Calculated properties

At the PET-OMat-S (machine-learned potential) level, ZnPdCa4 (space group P4/mmm) shows a bulk modulus of 26 GPa.
At the r²SCAN level, In5Al2AsSb6 (space group R3m) shows a lowest optical phonon at the zone centre (negative if imaginary) of 22.72 cm⁻¹.
At the DD-r2SCANH level, 2H-MoTe2 (space group P63/mmc) (-3% biaxial strain in the (0001) plane) shows a calculated smallest direct gap of 1.534 eV. Experimentally, unstrained MoTe2 (P63/mmc) has a smallest direct gap of 1.03 eV (room-temperature photoluminescence).
At the GGA-PBEsol level, CaAgCuSi2 (space group I-4m2) (at 4.5 GPa) shows a lowest optical phonon at the zone centre (negative if imaginary) of 116.6 cm⁻¹.